At the PBEsol level, CSi9 (I-4) shows a mass per unit volume of 2.502 g/cm³, a mean NN distance of 2.130 angstrom, a cell parameter a of 8.205 angstrom, a unit-cell parameter c of 5.221 angstrom and a mean C-site bond distance (CN = 4) of 1.931 angstrom. At the r2SCAN level, ScZrSi2P2 (P4mm) shows a mass per unit volume of 4.067 g/cm³, a mean NN distance of 2.596 angstrom, a cell parameter a of 3.587 angstrom, a unit-cell parameter c of 8.070 angstrom and a mean P-site bond distance (CN = 9) of 2.954 angstrom. According to r2SCAN, Ga3Al3P2Sb4 (P3m1) has a mass per unit volume of 4.428 g/cm³, a mean NN distance of 2.517 angstrom, a cell parameter a of 4.184 angstrom, a unit-cell parameter c of 20.76 angstrom and a mean P-site bond distance (CN = 4) of 2.480 angstrom. According to r2SCAN, pyrite-type tin dioxide has a mass per unit volume of 7.506 g/cm³, a mean NN distance of 2.087 angstrom, a cell parameter a of 5.109 angstrom and a mean Sn-site bond distance (CN = 6) of 2.087 angstrom. Experiment gives SnO2 (tetragonal, hexagonal or orthorhombic) a density of 6.95 g/cm³. According to HSE06, Zn4Cd2Te5Se (Cm) has a mass per unit volume of 5.552 g/cm³, a mean NN distance of 2.642 angstrom, a cell parameter a of 21.77 angstrom, a unit-cell edge length b of 4.375 angstrom, a unit-cell parameter c of 7.608 angstrom and a lattice angle β of the conventional cell of 96.71 degrees. At the PBEsol level, Cs4Mg2Pb2As3P (Fmm2) shows a mass per unit volume of 5.204 g/cm³, a mean NN distance of 3.119 angstrom, a cell parameter a of 9.812 angstrom, a unit-cell edge length b of 10.15 angstrom, a unit-cell parameter c of 16.03 angstrom and a mean Pb-site bond distance (CN = 4) of 2.864 angstrom. According to r2SCAN, TaW2Ru (Pm) has a mass per unit volume of 17.06 g/cm³, a mean NN distance of 2.685 angstrom, a cell parameter a of 2.784 angstrom, a unit-cell edge length b of 4.425 angstrom, a unit-cell parameter c of 5.215 angstrom and a lattice angle β of the conventional cell of 100.2 degrees. According to r2SCAN, SrAg5 (P6/mmm) has a mass per unit volume of 8.021 g/cm³, a mean NN distance of 2.906 angstrom, a cell parameter a of 5.709 angstrom, a unit-cell parameter c of 4.597 angstrom and an average distance from the Ag site to its first coordination shell of 2.837 angstrom. In experiments on it, the density is 8.16 g/cm³ (hexagonal) and a = 5.675, c = 4.619 Å (diffraction).